First-principles data

Lu2Si2O7 (C2/m), Ag substituting for Lu, 1 in 6; vdW-DF-cx; theoretical widest gap near the Fermi level 3.818 eV; theoretical gap between filled and empty levels 0.428 eV; vs expt.: undoped Lu2Si2O7 (C2/m): optical gap 7.15 eV (10 K, exciton peak in synchrotron VUV luminescence excitation)
rock-salt SnSe (Fm-3m), Fe substituting for Sn, 1 in 16; PBEsol; net spin moment of the cell 4.002 μB; largest spin moment on one atom 3.209 μB
La₃Pd₂CuIn₃ (P31m), neutral point defect Va(In), cell size N_atoms = 27; AM05; density of states within about 0.4 eV of the Fermi level 0.618 states/eV per atom
LaInZnTe3 (P21/m); Hartree-Fock; bulk modulus 10 GPa